According to vdW-DF2, elpasolite Cs₂AgBiBr₆ has a bulk elastic modulus of 21 GPa. Experimentally, it has a bulk modulus of 27.3 GPa.
At the r2SCAN0 level, bcc Ba shows a bulk elastic modulus of 9 GPa. Experimentally, it has a bulk modulus of 10.3 GPa (bcc).
At the DFT (PBEsol) level, CaO shows a bulk elastic modulus of 116 GPa. Experimentally, it has a bulk modulus of 114 GPa (298 K, crystalline).
At the AFQMC, under hydrostatic pressure level, matlockite-type BaClF (single point on the r2SCAN geometry) (remark: in a supercell of 6 atoms, carried to the infinite crystal by the RPA) shows a bulk elastic modulus of 52 GPa. As measured, it has a bulk modulus of 45 GPa (powder, high-pressure X-ray diffraction).